First-principles data

compound; symmetry; functional; theoretical largest spacing between adjacent energy levels near the Fermi level [eV]; theoretical highest occupied to lowest unoccupied eigenvalue gap [eV]; experiment
GaInN₂; No. 156; PBEsol; 0.311; 0.311; In0.5Ga0.5N (alloy, wurtzite, P63mc): band gap = 1.75 eV (film, 295 K, optical absorption)
In₂Ga₅P₅As₂; No. 8; PBE; 0.488; 0.488; -